Computed values

r2SCAN+rVV10 run on Eu3HgO [#221] finished: volume = 24.5 Å³/atom
r2SCAN run on CaAu3Sn2 [#12] finished: volume = 22.1 Å³/atom
r2SCAN run on PdZn3 [#59] finished: volume = 13.9 Å³/atom
r2SCAN+rVV10 run on TlYGeTe3 [P21/m] finished: volume = 33.8 Å³/atom
r2SCAN run on BaAu [Fm-3m] finished: volume = 36.8 Å³/atom [lab value: BaAu (Pnma): volume 32.83 Å³/atom (diffraction)]
r2SCAN run on La2RhPd2 [#38] finished: volume = 22.7 Å³/atom
r2SCAN run on Ti6MoRu5 [Immm] finished: volume = 14.6 Å³/atom
r2SCAN run on Y3Au2Ge4 [C2/m] finished: volume = 21.3 Å³/atom
r2SCAN run on YGeSe [#129] finished: volume = 22.6 Å³/atom
r2SCAN run on Mo6PtGa [#200] finished: volume = 15.3 Å³/atom
r2SCAN run on BaF4 [#166] finished: volume = 14.1 Å³/atom
r2SCAN+rVV10 run on C15H14BrN2O3V [#7] finished: volume = 10.2 Å³/atom